Calculated properties

According to SOGGA, LiSbSr (P4/nmm, #129) (remark: without LO-TO splitting) has a highest Γ-point phonon frequency of 367 1/cm. According to HSE06, Ca4PSn (P4/mmm, #123) (remark: doubtful: it includes the strain energy of another functional's geometry) has an E_form of -0.79 eV/atom. According to OFR2, Hf3Fe2Ni (P4/mmm) has a cell volume per atom of 15.1 A^3/atom. According to r2SCAN+rVV10, graphite (C) (P63/mmc) (started as P63/mmc) has a lowest zone-center optical phonon frequency (negative if imaginary) of 46.54 1/cm. According to r2SCAN, ordered AgGaSe0.5Te1.5 (C2, #5) has a cell volume per atom of 29.2 A^3/atom. At the r2SCAN level, AgCuBi (C2/m) shows a mean distance between the copper site and the 8 closest atoms of 2.745 Å. According to r2SCAN+D3(BJ)-ATM, InNbS4 (P2/c, #13) (remark: doubtful) has a ⟨ε∞⟩ of 14.13 and a n∞ (orientational average) of 3.759. According to PBEsol+DMFT, O4SnTi (I4_1/amd, #141) has a long-time d-shell moment in the paramagnet (maximum over sites) of 0.044 Bohr magnetons and a maximum equal-time d-shell moment of 1.216 Bohr magnetons. At the MACE-MPA-0 (machine-learned potential) level, Al3AsNP (P3m1, #156) shows a lowest zone-center optical phonon frequency (negative if imaginary) of 83.44 1/cm. According to WC, BiNaSeTe (R3m, #160) has a cell volume per atom of 29.2 A^3/atom. At the LDA level, CoRh4Ti5 (P4/mmm, #123) shows a cell volume per atom of 13.8 A^3/atom. At the HISS+SOC level, ordered PbSe0.5Te0.5 (R-3m, #166) (biaxial ε∥ = +3%, (0001) plane) shows a calculated band gap of 0.00 eV. In the lab, unstrained PbSe0.5Te0.5 (alloy, Fm-3m) shows a band gap of 0.3 eV (300 K, optical gap). According to PBE0, ordered Cs0.25K0.25Rb0.5MgP (I4mm, #107) has a calculated band gap of 2.92 eV. At the r2SCAN level, ordered Hf0.75Ti0.25N (Pmmm, #47) shows a N(E) within ~0.2 eV of EF of 0.342 states/eV per atom. According to AM05, MgVO3 (Cmcm) has a net spin moment of 0.20 μB per atom. At the optB88-vdW level, Al3AsInN3 (P3m1, #156) shows an E_form of -0.85 eV/atom. According to PBEsol, CoCu2IrS4 (Pm, #6) has a polycrystalline transverse sound velocity of 2.244 km/s and a Debye temperature derived from elastic moduli of 294.8 K. At the r2SCAN-L level, CdAgCl3 (P-31m) shows an E_form of -1.02 eV/atom. At the HSE06 level, PbS2Sn (P4/mmm, #123) shows a cell volume per atom of 25.6 A^3/atom. According to LDA, Na2PbSe2O8 (R-3m) has an E_form of -1.23 eV/atom. At the PBEsol+SOC level, Hf2SSe5V (P3m1, #156) shows a N(E) within ~0.2 eV of EF of 0.277 states/eV per atom, a largest on-site spin moment of 1.248 Bohr magnetons and a maximum absolute m_orb over all atomic sites of 0.016 Bohr magnetons. According to PBEsol, ordered Mg0.2Hg0.8S0.2Te0.8 (I-4m2, #119) has an E_form of -0.27 eV/atom. According to r2SCAN, WV2Si6 (C222) has an incompressibility of 204 GPa. At the optB88-vdW level, ordered Sn0.5Ge0.5S0.5Se1.5 (P3m1, #156) shows an E_form of -0.23 eV/atom.